Calculated properties

r2SCAN predicts that tetragonal CaBiI [I4/mmm] has a width of the hyperbolic range of photon energy of 1.96 eV, a chroma C* of 36, a lightness L* of 73, a redness a* of 22, a yellowness b* of 28 and a least plasma energy over polarisations of 0.39 eV.
r2SCAN+rVV10 gives hexagonal Ca₂AgPCl₂ [P6₃/mmc] a volume of 24.5 Å³/atom.
r2SCAN gives monoclinic CsGaSbBr₇ [Cm] an energy of formation of -1.11 eV/atom.
r2SCAN, from the optical spectrum predicts that hexagonal SrGaAl [P6₃/mmc] has a plasma energy of the free electrons of 3.48 eV.
r2SCAN+rVV10 gives Ta2Si3Te [Cmcm] a density of 8.89 g/cm³, an energy above competing phases of 124 meV/atom, a cohesive energy of 5.97 eV/atom and a states at Fermi level of 0.32 per eV per atom.
HSE06 gives cubic elpasolite Cs₂KYF₆ (remark: without LO-TO splitting) a top optical phonon of 478 cm-1.
r2SCAN+rVV10 gives B2O3 [P32] a lowest optical vibration at Γ of 49 cm⁻¹ and a highest vibration at Γ, with the longitudinal shift of 1575 cm⁻¹.
r2SCAN predicts that monoclinic K₄TiSiS₆ [Cm] has a volume of 28.1 Å³/atom.
G₀W₀@r2SCAN gives trigonal NaYMgSb₂ [P3m1] (start: r²SCAN) a least direct gap by G0W0 from r2SCAN of 2.11 eV and an excess of the least direct gap over the band gap by G0W0 from r2SCAN of 0.81 eV.
r2SCAN gives orthorhombic BaNi₂Ge [Pnma] a net moment of 0.00 μB/atom.
In experiments on ZrPd (Cm), the formation enthalpy is -122.6 kJ/mol (high-temperature mixing calorimetry at 1400 K). PBE gives B2 ZrPd [Pm-3m] an energy of formation of -0.59 eV/atom.
PBEsol predicts that cubic Sc₂OsIn [Fm3̄m] has a logarithmic mean energy of the phonons that couple of 11.5 meV and a product of λ and the phonons' mean square energy of 105 meV².
Boltzmann equation in r2SCAN gives rhombohedral In₆MoO₁₂ [R3̄] (temperature: 300) a mean lattice thermal conductivity at 300 K by the Boltzmann equation in r2SCAN of 2.15 W/(m K).
HSE06 predicts that rock-salt PbPo has a calculated band gap of 0.65 eV.
HSE06 gives tetragonal SrHBr [P4/nmm] a calculated least direct gap of 4.79 eV.
r2SCAN predicts that tetragonal Cr₃Mn₂ZnSi₉ [I4mm] has a net moment of 0.00 μB/atom.
r2SCAN+U predicts that monoclinic KMo₃O₉ [C2/m] has a density of 5.06 g/cm³ and an energy above competing phases of 153 meV/atom.
r2SCAN with spin-orbit coupling predicts that rhombohedral Bi₂In₂Se₃ [R3̄m] has a band gap by r2SCAN with spin-orbit coupling of 0.00 eV and a topological band gap by r2SCAN of 0.00 eV.
r2SCAN gives tetragonal AgZn₂InTe₄ [I4̄2m] an electronic permittivity by r2SCAN of 8.71.
r2SCAN predicts that cubic Tm₄IrHg₃ [Im3̄m] has an energy of formation of -0.65 eV/atom.
r2SCAN predicts that triclinic Rb₁₂Zr₆AsF₃₃ [P1] has an energy of formation of -3.52 eV/atom.
r2SCAN gives rhombohedral Ca₂ScTaO₆ [R3] an energy of formation of -3.48 eV/atom.
r2SCAN gives rhombohedral LuY(BO₃)₂ [R3̄] a density of 5.48 g/cm³, an energy above competing phases of 22 meV/atom and a cohesive energy of 7.12 eV/atom.
r2SCAN predicts that monoclinic V₆C₅ [C2/m] has a net moment of 0.00 μB/atom.